ringwoodite (Mg2SiO4)
functional: rigid-ion Morse (force field)
cell volume per atom: 9.7 Å3/atom
experimental value: volume 9.36 Å³/atom (diffraction)

ScAgSn (F-43m)
functional: DFT-LDA
density of electronic states g(E) within roughly 0.2 eV on either side of the Fermi level: 0.132 states/eV per atom

α-Tl, at a pressure of 2 GPa
functional: r2SCAN meta-GGA
density of electronic states g(E) within roughly 0.2 eV on either side of the Fermi level: 0.393 states/eV per atom
⟨v_F⟩: 11.99 10⁵ m/s

rock-salt CdS
functional: r2SCAN meta-GGA
D_calc: 5.883 g/cm^3
avg. NN distance r_NN: 2.732 Å
lattice parameter along the a axis: 5.464 Å
avg. NN distance at the S site (6 neighbors): 2.732 Å
experimental value: a = 5.464 Å (powder); CdS (greenockite, hexagonal, P63mc): density 4.82 g/cm³

AlB3N4 (P-43m)
functional: DFT-LDA
formation energy: -1.38 eV per atom

α-Li2O, (001) plane strained biaxially by -1%
functional: DFT (PBEsol)
D_calc: 2.101 g/cm^3
avg. NN distance r_NN: 1.972 Å
shortest Li–neighbor distance in the first coordination shell: 1.972 Å
longest Li–X distance (X = first-shell neighbor): 1.972 Å
ε_zz (z normal to the (001) plane): 0.179 %
experimental value: unstrained Li2O (CaF2 type, Fm-3m): density 2.013 g/cm³

ordered Cd0.5Zn0.5S0.5Se0.5 (P3m1, #156)
functional: DFT (PBEsol)
formation energy: -0.65 eV per atom

rock-salt SrTe (Fm-3m), at 2 GPa
functional: DFT-LDA
computed E_g (direct): 2.446 eV
experimental value: SrTe (Fm-3m) at ambient pressure: smallest direct gap 3.6 eV (optical spectroscopy)

SiGe (P-6m2), +3.6% biaxial strain in the (0001) plane
functional: MACE-MPA-0 (machine-learned potential)
strain energy: 28.76 meV per atom
average of the two in-plane principal stresses (tension taken as positive): 5.403 GPa

Nowotny–Juza LiZnN, at a pressure of 10 GPa
functional: r2SCAN meta-GGA
cell volume per atom: 9.0 Å3/atom
experimental value: LiZnN (F-43m) at ambient pressure: volume 9.67 Å³/atom (diffraction)

RbKTe (F-43m, #216)
functional: DFT (PBE)
G_VRH: 5.85 GPa
aggregate Young's modulus Y (VRH): 15.12 GPa
highest Γ-point phonon frequency of the simulation cell: 91.20 1/cm
alloy formation enthalpy from the Fm-3m parent compounds K2Te and Rb2Te: 7.302 meV per atom
Poisson's ratio ν_H in the Hill approximation: 0.294
longitudinal wave velocity of the polycrystalline aggregate: 2.673 km/s

TiRhAl2 (P4/mmm, #123)
functional: r2SCAN meta-GGA
lowest optical phonon frequency at Γ (imaginary shown as negative): 152.3 1/cm
phonon-limited in-plane resistivity ρ_ab at 300 K: 20.17 micro-ohm cm
300 K lattice-scattering resistivity along c: 31.76 micro-ohm cm
EPC constant λ: 0.502
electron mean free path (EMFP) at 300 K: 5.704 nm